crystal & space group & case & experimental value & theory & result \\
\hline
HfSSe & C2/m & under 1.5 GPa pressure & - & PBE+D3(BJ) & lattice constant a 13.17 Å; cell length b 3.629 Å; c-axis lattice parameter 6.274 Å; ρ_calc 7.239 g cm⁻³; average distance from each atom to its closest neighbor 2.569 Å; shortest Hf–neighbor distance in the first coordination shell 2.530 Å \\
ZrWO5 & I4mm & under 5 GPa pressure & - & LDA & lattice constant a 5.254 Å; c-axis lattice parameter 9.405 Å; ρ_calc 4.542 g cm⁻³; average distance from each atom to its closest neighbor 1.846 Å; shortest Zr–neighbor distance in the first coordination shell 1.961 Å; longest Zr bond length in the first coordination shell 1.991 Å \\
ZnCdO2 & Cm & -1% isotropic strain within the (010) plane & - & GGA-PBE & lattice constant a 12.42 Å; cell length b 3.481 Å; c-axis lattice parameter 5.983 Å; ρ_calc 6.092 g cm⁻³; average distance from each atom to its closest neighbor 2.046 Å; shortest Zn–neighbor distance in the first coordination shell 1.969 Å \\
Ge2Si & Pmn2_1 & under uniaxial strain of -1.5% in the [001] direction & - & LDA & lattice constant a 3.939 Å; cell length b 11.83 Å; c-axis lattice parameter 5.448 Å; ρ_calc 4.537 g cm⁻³; average distance from each atom to its closest neighbor 2.384 Å; shortest Ge–neighbor distance in the first coordination shell 2.374 Å \\
WMoGeSi3 & P4mm & +2.4% isotropic strain within the (001) plane & - & GGA-PBE & lattice constant a 3.332 Å; c-axis lattice parameter 15.83 Å; ρ_calc 8.253 g cm⁻³; average distance from each atom to its closest neighbor 2.605 Å; shortest Si–neighbor distance in the first coordination shell 2.564 Å; longest Si bond length in the first coordination shell 2.743 Å \\
WZrSeTe3 & P3m1 & - & - & rev-vdW-DF2 & lattice constant a 3.657 Å; c-axis lattice parameter 13.73 Å; ρ_calc 7.693 g cm⁻³; average distance from each atom to its closest neighbor 2.754 Å; shortest Te–neighbor distance in the first coordination shell 2.758 Å; longest Te bond length in the first coordination shell 2.911 Å \\
K2TaNbO6 & P4mm & +1.6% isotropic strain within the (001) plane & - & GGA-PBE & lattice constant a 4.076 Å; c-axis lattice parameter 8.088 Å; ρ_calc 5.538 g cm⁻³; average distance from each atom to its closest neighbor 2.145 Å; shortest O–neighbor distance in the first coordination shell 1.902 Å; longest O bond length in the first coordination shell 2.040 Å \\
TiSn2S3Se3 & - & freestanding sheet & - & r²SCAN & lattice constant a 6.422 Å; average distance from each atom to its closest neighbor 2.532 Å; vertical distance between the top and bottom atoms 2.945 Å; shortest S–neighbor distance in the first coordination shell 2.397 Å; longest S bond length in the first coordination shell 2.623 Å \\
MnAl & P4/mmm & - & a = 2.77, c = 3.54 Å (τ, tetragonally distorted CsCl type); MnAl (τ (L1_0), P4/mmm): density = 5.2 g/cm³ & GGA-PBEsol & lattice constant a 2.739 Å; c-axis lattice parameter 3.417 Å; ρ_calc 5.308 g cm⁻³; average distance from each atom to its closest neighbor 2.582 Å \\
rhombohedral barium metatitanate & - & +3% isotropic strain within the (0001) plane & unstrained BaTiO3 (P4mm): density = 6 g/cm³ (300 K); unstrained BaTiO3 (R3m): a = 5.657, c = 6.957 Å (diffraction) & GGA-PBEsol & lattice constant a 5.827 Å; c-axis lattice parameter 6.902 Å; ρ_calc 5.723 g cm⁻³; average distance from each atom to its closest neighbor 2.052 Å; shortest O–neighbor distance in the first coordination shell 1.871 Å; longest O bond length in the first coordination shell 1.871 Å \\
CsCl-type MgAg & - & - & a = 3.28 Å (diffraction), density = 6.05 g/cm³ (beta', single crystal, 250 K) & r²SCAN & lattice constant a 3.299 Å; ρ_calc 6.110 g cm⁻³; average distance from each atom to its closest neighbor 2.857 Å \\
β-Si3N4 & P63/m & -0.8% biaxial strain in the (0001) plane & unstrained Si3N4 (P63/m): density = 3.2 g/cm³ (ceramic, hot-pressed, >95% Si3N4); unstrained Si3N4 (β, P63/m): a = 7.604, c = 2.908 Å & GGA-PBEsol & lattice constant a 7.564 Å; c-axis lattice parameter 2.921 Å; ρ_calc 3.219 g cm⁻³; average distance from each atom to its closest neighbor 1.727 Å; shortest N–neighbor distance in the first coordination shell 1.723 Å; longest N bond length in the first coordination shell 1.736 Å \\
Co2V4O13 & C2/m & - & - & PBE+U & lattice constant a 11.56 Å; cell length b 3.734 Å; c-axis lattice parameter 11.22 Å; interaxial angle β in the conventional cell 100.1 degrees \\
ScHfMo2Ga2 & Amm2 & -1.5% uniaxial strain along [010] & - & GGA-PBEsol & lattice constant a 8.684 Å; cell length b 5.152 Å; c-axis lattice parameter 9.137 Å; ρ_calc 9.014 g cm⁻³; average distance from each atom to its closest neighbor 2.706 Å; shortest Mo–neighbor distance in the first coordination shell 2.461 Å \\
SnSi4Ge5 & Cm & under uniaxial strain of +4.5% in the [001] direction & - & GGA-PBE & lattice constant a 13.47 Å; cell length b 4.013 Å; c-axis lattice parameter 10.34 Å; ρ_calc 4.102 g cm⁻³; average distance from each atom to its closest neighbor 2.460 Å; shortest Si–neighbor distance in the first coordination shell 2.423 Å \\
WMoSe3Te & P3m1 & +1% biaxial strain in the (0001) plane & - & PBE+D3(BJ) & lattice constant a 3.361 Å; c-axis lattice parameter 25.86 Å; ρ_calc 8.460 g cm⁻³; average distance from each atom to its closest neighbor 2.570 Å; shortest Te–neighbor distance in the first coordination shell 2.699 Å; longest Te bond length in the first coordination shell 2.708 Å \\